DFT results

Formula; Symmetry; Case; Theory; Remark; Theoretical widest gap near the Fermi level [eV]; Theoretical gap between filled and empty levels [eV]; measured
triclinic In3GaAl2N6; P1; -; PBEsol; doubtful: it relaxed to a cell whose proportions differ from the given one's by over 8%; 0.893; 0.893; -
Al4PAsSb2; P1; -; PBEsol; -; 0.385; 0.385; -
monoclinic WMoTeSe3; Cm; neutral O interstitial defect (O(i)), 24-atom cell; rVV10; -; 0.304; 0.304; -
rhombohedral Mg2SSe; R3m; neutral Mg vacancy defect (Vac(Mg)) (next to 1 S and 3 Se), 32-atom cell; r2SCAN+rVV10; -; 2.356; 0.427; -
orthorhombic HfTiZr2O8; Fmm2; P incorporated on the O sublattice (P(O)) (4-fold site), 1 in 16; AM05+U; -; 1.496; 0.000; -
stishovite (SiO2); P42/mnm; -; PBE0@PBE; -; 7.911; 7.911; optical gap 8.75 eV (single crystal, 290 K, optical absorption threshold)
tetragonal Th2SiGeO8; I-4m2; neutral Si vacancy defect (Vac(Si)), 48-atom cell; r2SCAN+D3(BJ); -; 3.799; 0.137; -
tetragonal KLaTi2O6; P4/mmm; Ba incorporated on the K sublattice (Ba(K)), 1 in 4; PBEsol; -; 2.015; 0.000; -
rutile SnO2; P42/mnm; under +3% of biaxial strain in the (001) plane; LDA; -; 0.860; 0.860; unstrained SnO2 (P42/mnm): band gap 3.6 eV (0 K)
cubic Cd3ZnSe4; P-43m; Au incorporated on the Zn sublattice (Au(Zn)), 1 in 4; PBE; -; 0.310; 0.000; -
ZnO; -; neutral Zn vacancy defect (Vac(Zn)), 36-atom cell; AM05; doubtful: the moment doesn't fit the electron count, so bands are partly filled on this k-mesh; 1.103; 0.000; undoped ZnO (P63mc): band gap 3.24 eV (powder, diffuse reflectance)
zinc-blende SiGe; -; -; PBE; -; 0.609; 0.609; Si0.5Ge0.5 (alloy, amorphous): optical gap 1.43 eV (film, hydrogenated a-Si,Ge:H, about 50 at.% Ge, magnetron sputtered, Tauc plot)